| Formula | Space group | Case | Theory | Remark | Result | experiment |
|---|---|---|---|---|---|---|
| WSiC2 | R3m | B substituting for Si, 1 in 7 | GGA-PBEsol | - | a 3.069 Å; lattice constant c 16.56 Å; average distance from the impurity site to the 4 nearest atoms 1.706 Å; change in average atomic volume -2.418 % | - |
| tetragonal RuFe<sub>2</sub>Ni | P4/mmm, #123 | (110) slab, 4.2 Å film | r²SCAN | doubtful: it includes the strain energy of another functional's geometry | surface energy σ 2.19 J/m2 | - |
| rhombohedral CrFeBr<sub>6</sub> | R3, #146 | 2D form, 1 layer | LDA | not the ground state | EA 6.26 eV | - |
| 2H β-GaSe | - | 2D form, 3 layers | PBE0@PBE | - | calculated energy gap 2.65 eV | GaSe (P63/mmc): band gap 3.5 eV (film, doped, 1 layer, 77 K, scanning tunnelling spectroscopy) |
| monoclinic VMo<sub>3</sub>Te<sub>4</sub>S<sub>4</sub> | Pm, #6 | - | rVV10 | - | formation energy per atom -0.53 eV atom⁻¹ | - |
| trigonal Hf<sub>2</sub>MoSiC<sub>4</sub> | P3m1, #156 | Sb at the Hf position (Sb<sub>Hf</sub>) (site 1 of 2), 1 in 8 | GGA-PBEsol | doubtful | DOS near E<sub>F</sub> (about ±0.4 eV) 0.438 states/eV per atom | - |
| hexagonal W<sub>3</sub>ZrS<sub>8</sub> | P-6m2, #187 | - | optB88-vdW | - | DOS near E<sub>F</sub> (about ±0.4 eV) 0.125 states/eV per atom | - |
| rhombohedral InGaAl₂O₆ | R3, No. 146 | - | GGA-PBE | - | average ε<sub>∞</sub> 4.021; zero-frequency electronic refractive index (directional average) 2.005; signed birefringence (n<sub>ε</sub> − n<sub>ω</sub>) -0.045 | - |
| orthorhombic Pb<sub>2</sub>SnSe<sub>2</sub>Te | Imm2, #44 | (100) slab, 4.4 Å film | GGA-PBEsol | - | surface energy σ 0.24 J/m2 | - |
| Li2ClI | R-3m | (11-20) surface, 4.0 Å film | GGA-PBE | - | ionization potential (IP) 6.46 eV | - |
| monoclinic Ti<sub>2</sub>BC | P2<sub>1</sub>/m, #11 | (100) slab, 4.4 Å film | GGA-PBEsol | - | vacuum work function 3.25 eV | - |
| Sn2S3Se | Cm | sheet, 1 layer | PET-MAD-S 1.6+D3(BJ) (machine-learned potential) | - | formation energy per atom -0.48 eV atom⁻¹ | - |
| rock-salt ZrN | Fm-3m | - | LDA | - | DOS near E<sub>F</sub> (about ±0.4 eV) 0.322 states/eV per atom | - |
| rhombohedral ZrNbC<sub>2</sub> | R-3m, #166 | neutral missing Nb atom (v<sub>Nb</sub>), 28-atom cell, from the pure elements | LDA | doubtful: it includes the strain energy of another functional's geometry | formation energy E<sub>f</sub> 7.15 eV | - |
| Nb<sub>2</sub>AlC MAX phase | - | Cd at the Al position (Cd<sub>Al</sub>), under -0.75% of biaxial strain in the (0001) plane (on the ordered crystal's own axes), 1 in 8 | GGA-PBE | doubtful | substitution energy E<sub>sub</sub> 1.09 eV | - |
| tetragonal GeS<sub>2</sub> | I-42d, #122 | - | HSE | - | calculated minimum direct energy gap 3.788 eV | - |
| tetragonal GaNbO<sub>4</sub> | I-4m2, #119 | (100) slab, 5.7 Å film | HSE06@PBE | - | calculated minimum direct energy gap 3.930 eV | - |
| monoclinic Ba<sub>3</sub>LaAs<sub>2</sub> | C2/m, #12 | Ag at the As position (Ag<sub>As</sub>), 1 in 10 | GGA-PBEsol | - | DOS near E<sub>F</sub> (about ±0.4 eV) 0.905 states/eV per atom | - |
| rhombohedral AlCu | R-3m, #166 | neutral missing Cu atom (v<sub>Cu</sub>), 32-atom cell | GGA-PBEsol | - | average outward displacement of the defect's nearest neighbors 0.005 Å; maximum atomic displacement in the host lattice 0.051 Å | - |
| BaSrTi2O6 | P4/mmm | neutral Ti vacancy, 30-atom cell | GGA-PBE | - | total magnetic moment per cell 4 μ_B; largest atomic spin magnetic moment 0.538 μ_B | - |
| tetragonal LaNbO<sub>4</sub> | - | (001) slab, 11.7 Å film | GGA-PBE | - | EA 3.02 eV | - |
| orthorhombic SnSi<sub>5</sub> | Imm2, #44 | (010) slab, 11.9 Å film, hydrogen-capped | GGA-PBE | - | calculated minimum direct energy gap 0.620 eV | - |
| hexagonal MoB<sub>2</sub> | P6<sub>3</sub>/mmc, #194 | (10-10) slab, 7.6 Å film | LDA | doubtful: it includes the strain energy of another functional's geometry | surface energy σ 3.27 J/m2 | - |
| tetragonal PdCoPt<sub>3</sub>Ni<sub>3</sub> | P-4m2, #115 | - | PW91 | - | DOS near E<sub>F</sub> (about ±0.4 eV) 1.242 states/eV per atom; spin polarization near the Fermi level -48.22 %; largest atomic spin magnetic moment 1.925 μ_B | - |
| wolframite-type MnMoO<sub>4</sub> | P2/c, #13 | Cr at the Mo position (Cr<sub>Mo</sub>), 1 in 4 | RPBE+U | - | total magnetic moment per cell 2 μ_B; largest atomic spin magnetic moment 3.663 μ_B | - |
| monoclinic YSc<sub>3</sub>In<sub>2</sub>N<sub>6</sub> | C2/m, #12 | - | GGA-PBEsol | - | a 10.31 Å; unit cell dimension b 4.614 Å; lattice constant c 6.498 Å; D<sub>calc</sub> 6.108 g/cc; mean nearest-neighbor separation 2.260 Å; lattice angle β of the conventional cell 109.1 deg | - |
| vacancy-ordered double perovskite Rb<sub>2</sub>SnCl<sub>6</sub> | Fm-3m, #225 | Al at the Sn position (Al<sub>Sn</sub>), 1 in 4 | GGA-PBE | - | total magnetic moment per cell 0.938 μ_B; largest atomic spin magnetic moment 0.061 μ_B | - |
| TiMoN | I-4m2 | - | MACE-MPA-0 (machine-learned potential) | - | volume per atom 12.2 Å³/atom | - |
| monoclinic Cd<sub>5</sub>Se<sub>2</sub>Te<sub>3</sub> | Cm, #8 | (010) slab, 4.6 Å film | GGA-PBE | - | ionization potential (IP) 5.54 eV | - |
| orthorhombic TiSi | Cmmm, #65 | - | LDA | - | a 3.586 Å; unit cell dimension b 4.087 Å; lattice constant c 3.766 Å; D<sub>calc</sub> 4.569 g/cc; mean nearest-neighbor separation 2.600 Å; closest atom–atom distance 2.600 Å | TiSi (yeite, FeB type, Pnma): density 4.24 g/cm³ (single crystal, calculated from EBSD cell and empirical formula) |
| Cs4NF | C2/m | (010) surface, 9.0 Å film | WC | - | calculated energy gap 0.00 eV | - |
| monoclinic In<sub>4</sub>AlGa<sub>3</sub>N<sub>8</sub> | Pm, #6 | - | LDA | - | directional harmonic mean hole mass ⟨1/m<sub>h</sub>*⟩⁻¹ 0.316 mₑ; E<sub>mix</sub> (ref. InGaN<sub>2</sub> and InAlN<sub>2</sub>, both Pm) -3.544 meV/atom | - |